Simulation summary

## half-Heusler GdPdBi
PBEsol+U results
net magnetic moment μ: 2.34 μB/atom

## Mo₂VSe₅Te in Cm
DFT (LDA) results
remark: doubtful: it includes the strain energy of another functional's geometry
enthalpy of formation: -0.60 eV per atom

## SbSeCl in P2₁/m, 2D slab, 3 layers
PBEsol+D3(BJ) results
CBM depth below vacuum: 5.10 eV

## Sc₄Ir₂Pt in R3̄m, neutral Va_Ir defect, 28-atom cell, from the pure elements
DFT (LDA) results
remark: doubtful: it includes the strain energy of another functional's geometry
defect formation enthalpy ΔH_f: 2.99 eV

## Ti₃Te₅ in P1̄, neutral Va_Ti defect (site 3 of 4), 32-atom cell, Te-rich
DFT (LDA) results
remark: doubtful: it includes the strain energy of another functional's geometry
defect formation enthalpy ΔH_f: 0.52 eV

## BaPd₄Bi₂ in P4₂/mnm, Pb_Bi defect, 1 in 8
rMS-RPBEl results
density of states within about 0.4 eV of the Fermi energy: 0.563 states/eV per atom

## CaPd₇ in Fm3̄m, neutral Va_Ca defect, 32-atom cell
r2SCAN+SOC results
density of states within about 0.4 eV of the Fermi energy: 1.202 states/eV per atom

## Cs₂KRbHg₂Te₂ in P4₂22
r2SCAN+D3(BJ) results
calculated band-gap energy: 2.10 eV

## InGa₅S₆ in P3m1, Pb_In defect, 1 in 4
r2SCAN+rVV10 results
remark: doubtful: the moment doesn't fit the electron count, so bands are partly filled on this k-mesh
net spin magnetic moment per cell: 0.778 Bohr magnetons
maximum local spin moment: 0.153 Bohr magnetons

## Pd₄CuSn in C2/m
AM05 results
density of states within about 0.2 eV of the Fermi energy: 0.417 states/eV per atom

## Sr₂CrN₃(001) surface in P1̄, 12.1 Å film
DFT-r2SCAN results
calculated band-gap energy: 1.24 eV

## TiMoN in P4/nmm, neutral N vacancy, 24-atom cell, from the pure elements
SCAN+rVV10 results
remark: doubtful: it includes the strain energy of another functional's geometry
defect formation enthalpy ΔH_f: 3.22 eV

## HfTa₅Mo₆(001) surface in Immm, 20.4 Å film
DFT-HSE06 results
calculated band-gap energy: 0.00 eV

## Ag10Au2AlSn3 in Pmm2, close pair
DFT-PBEsol results
density of states within about 0.4 eV of the Fermi energy: 0.278 states/eV per atom
pair interaction energy (negative = attractive): 0.108 eV

## PaO2 in Fm-3m
DFT-PBEsol results
volume per atom: 13.1 Å3/atom
experiment: volume 14.00 Å³/atom (diffraction)

## Nb3V2W3 in Cmmm
MACE-MPA-0 (machine-learned potential) results
transverse elastic wave velocity in the polycrystal: 2.415 km/s
elastic Debye temperature θ_D: 319.5 K

## La₃Bi₂Te in Immm
DFT (LDA) results
remark: doubtful: it includes the strain energy of another functional's geometry
enthalpy of formation: -1.30 eV per atom

## HfSHBr in R3m
LDA (VWN) results
calculated band-gap energy: 2.04 eV

## YAu₂Ga₂(100) surface in P4/nmm, 10.6 Å film
MS1 results
vacuum work function: 4.41 eV

## LaSc₃Al₈ in P3m1, neutral La_Sc defect (next to 12 Al, 3 La and 1 Sc), 36-atom cell
DFT-HSE06 results
density of states within about 0.4 eV of the Fermi energy: 0.446 states/eV per atom

## MgAl₂O₄ in R3m
DFT-r2SCAN results
total (electronic + ionic) dielectric constant: 8.3
experiment: MgAl2O4 (spinel, Fd-3m): static permittivity 8.3 (ceramic, at 1 MHz)

## Sc₄AsSe₄(001) surface in I4/m, 8.1 Å film
DFT-r2SCAN results
specific surface energy: 0.44 J/m^2

## La6Ru2Zn in C2/m, (010) surface, 10.5 Å film
optB88-vdW results
vacuum work function: 2.26 eV

## La₃Pd₂CuAl₃(101̄0) surface in P6̄2m, 12.5 Å film
DFT-HSE06 results
vacuum work function: 2.41 eV

## NbNiSi₂(100) surface in P4/nmm, 5.3 Å film
DFT-r2SCAN results
calculated band-gap energy: 0.00 eV

## Ag2CrGaO4 in C2/m, neutral Ag vacancy, 32-atom cell
DFT (LDA) results
remark: doubtful
net spin magnetic moment per cell: 0.196 Bohr magnetons
maximum local spin moment: 2.508 Bohr magnetons

## SrNiCu₂(101̄0) surface in R3̄m, 5.9 Å film
WC results
remark: doubtful
density of states within about 0.2 eV of the Fermi energy: 0.685 states/eV per atom

## Ga4Al3P3As4 in Cm, Hg substituting for Al (next to 2 As and 2 P), 1 in 6
DFT-r2SCAN results
remark: doubtful
net spin magnetic moment per cell: 0.444 Bohr magnetons
maximum local spin moment: 0.052 Bohr magnetons

## PbClBr in Pnma, (110) surface, 3.9 Å film
DFT-PBEsol results
specific surface energy: 0.17 J/m^2

## La₃RhAl₃Sn₂ in P31m, Sb_Sn defect, 1 in 6
DFT-HSE06 results
remark: doubtful: it includes the strain energy of another functional's geometry
substitution energy E_sub: -0.50 eV

## CaScNi2Al4 in Amm2, (010) surface, 4.0 Å film
DFT-r2SCAN results
specific surface energy: 1.57 J/m^2

## Ba₃MgAg₂(110) surface in P4/mmm, 11.4 Å film
DFT-r2SCAN results
specific surface energy: 0.42 J/m^2